Simulation summary

- Cs2LiAlCl6 (No. 225), under 0.5 GPa pressure: evGW0@r2SCAN calculated band gap 7.20 eV
- α-GeTe (No. 160), under 0.5 GPa pressure: GGA-PBEsol calculated band gap 0.36 eV [experiment: GeTe (R3m) at ambient pressure: optical gap 0.5 eV]
- HfMoP (No. 189): HSE calculated band gap 0.00 eV
- BeMg3SeTeS2 (No. 8): r²SCAN calculated band gap 3.14 eV
- V2Pd5Pt (No. 139): HSE03 (remark: not the ground state) calculated band gap 0.00 eV
- Cu2SnS3 (Cc), -1% uniaxial strain along [001]: HSE calculated band gap 0.54 eV
- MnCo (No. 51), (001) biaxial strain, ε = +0.5%: HSE calculated band gap 0.00 eV
- Ru2RhNiAl4 (No. 25), -3% strain along the [100] axis, no transverse cell relaxation: GGA-PBEsol calculated band gap 0.00 eV
- WRuAl2 (No. 139), in the unit cell of WRuNi2: GGA-PBEsol calculated band gap 0.00 eV
- KAlSi (No. 194): GGA-PBEsol calculated band gap 0.36 eV
- AgInAu (No. 46): LDA calculated band gap 0.00 eV
- Mg4Pt2SnGe (P-6m2): OFR2 calculated band gap 0.00 eV
- In2SnS (No. 122), (001) biaxial strain, ε = -1.5%: HSE calculated band gap 0.28 eV
- Sr2HfSnO6 (No. 12), in the unit cell of Sr2TiSnO6: TASK calculated band gap 6.35 eV
- B3PAsSb (Cm): evGW0@r2SCAN calculated band gap 1.30 eV
- Mn2As (No. 129), in the unit cell of Mn2Sb: r²SCAN calculated band gap 0.00 eV
- α-quartz SiO2 (No. 154), +0.5% [0001] uniaxial strain: HSE calculated band gap 7.80 eV [experiment: unstrained SiO2 (hexagonal, P3121): band gap 8.9 eV (direct)]
- PbCu2O2 (No. 141): r2SCAN+rVV10 calculated band gap 0.91 eV [experiment: PbCu2O2 (C2/c): band gap 1.7 eV (powder, optical measurement)]
- NaSeO4 (No. 2): PBEsol+D3 calculated band gap 3.07 eV
- HfSH2 (No. 31), in the unit cell of HfSeH2: evGW@r2SCAN calculated band gap 1.22 eV
- Ag4Al (No. 87): HSE calculated band gap 0.00 eV
- BaAgBiSe3 (No. 11): SCAN+rVV10 calculated band gap 0.94 eV
- CuAgCdSiS2Te2 (C2): GGA-PBEsol calculated band gap 0.24 eV
- TiGaSi (Cmcm), +0.8% uniaxial strain along [010]: HSE calculated band gap 0.00 eV